TiNbAl₄ in F4̄3m, cubic (on the lattice of LuNbAl4) was studied in TM, where its calculated band gap equals 0.00 eV.

SrAu₂ in Fd3̄m, cubic was studied in LDA (VWN), where its calculated band gap equals 0.00 eV.

4H-SiC in P63mc (-1.5% biaxial strain in the (11-20) plane) was studied in HSE06, where its calculated band gap equals 3.04 eV. When unstrained SiC (4H, P63mc) is measured, the band gap is 3.2 eV (indirect).

ε-Cu₃Sn in Pmmn, orthorhombic (-3.6% biaxial strain in the (010) plane) was studied in PBEsol+D3(BJ), where its calculated band gap equals 0.00 eV. Experimentally, unstrained Cu3Sn (phase not stated) has a band gap of 0 eV (a metal, no gap).

Within PBEsol+DMFT, CoCu3 in C2/m is found to have a calculated band gap of 0.00 eV.

CuSiO3 in Pmma (+3% uniaxial strain along [010], other dimensions held) was studied in HSE06+D3(BJ) (remark: not the ground state), where its calculated band gap equals 3.85 eV. Measurements on unstrained CuSiO3 (dehydrated dioptase, R-3) find a band gap of 3.52 eV (powder, 300 K, UV-VIS reflectance).

Within HSE06, TaZr₄Zn₃ in P4/mmm, tetragonal is found to have a calculated band gap of 0.00 eV.

FeF₄ in Cmmm, orthorhombic (+1.5% uniaxial strain along [100]) was studied in rVV10 (remark: not the ground state; doubtful: two programs disagree under rVV10), where its calculated band gap equals 0.33 eV.

YRh₂NiB in P4/mmm, tetragonal was studied in optB88-vdW, where its calculated band gap equals 0.00 eV.

CuIn2SbSe2 in I-4m2 (on the lattice of CuIn2AsSe2) was studied in HISS, where its calculated band gap equals 0.83 eV.

InGa₄Al₂P₇ in R3m, rhombohedral was studied in PBEsol, where its calculated band gap equals 1.16 eV.

Ba₄MgSe₅ in R3̄m, rhombohedral was studied in HSE06, where its calculated band gap equals 2.64 eV.